First-principles data

At the r²SCAN level, Pb2C (I-4m2) shows a volume of 25.0 Å³/atom.

At the vdW-DF level, CaMg<sub>2</sub>PAs (Cm) shows a volume of 23.6 Å³/atom.

According to r2SCAN+rVV10, TaW<sub>2</sub>Ru (F-43m) has a volume of 15.7 Å³/atom.

At the r²SCAN level, SrCuSeF (P4/nmm) (ε_[110] = -2%, uniaxial) shows a volume of 18.0 Å³/atom. Experimentally, unstrained SrCuSeF (P4/nmm) has a volume of 18.25 Å³/atom (diffraction).

At the PET-OMat-S+D3(BJ) (machine-learned potential) level, Ca<sub>2</sub>Au<sub>2</sub>AsP (C2/m) shows a volume of 20.9 Å³/atom.

According to vdW-DF3-opt2, GaGe<sub>5</sub> (P-3m1) has a volume of 19.2 Å³/atom.

At the MACE-MPA-0 (machine-learned potential) level, RhSn2 (I4/mcm) (+1% biaxial strain in the (001) plane) shows a volume of 20.4 Å³/atom. When unstrained RhSn2 (I4/mcm) is measured, the volume is 19.37 Å³/atom (diffraction).

At the PBEsol level, MgYZnGe<sub>2</sub> (P3m1) shows a volume of 21.0 Å³/atom.

At the HSE06 level, CdRh<sub>2</sub>Zn (Fm-3m) shows a volume of 14.9 Å³/atom.

According to HSE06, RuGa<sub>2</sub> (P4/mmm) has a volume of 16.7 Å³/atom.

According to r²SCAN, Y<sub>2</sub>In<sub>2</sub>S (R-3m) has a volume of 26.6 Å³/atom.

According to r²SCAN, orthorhombic stannous sulfide (Pnma) ((010) biaxial strain, ε = -2.4%) has a volume of 24.7 Å³/atom. Experimentally, unstrained SnS (Pnma) has a volume of 24.19 Å³/atom (diffraction).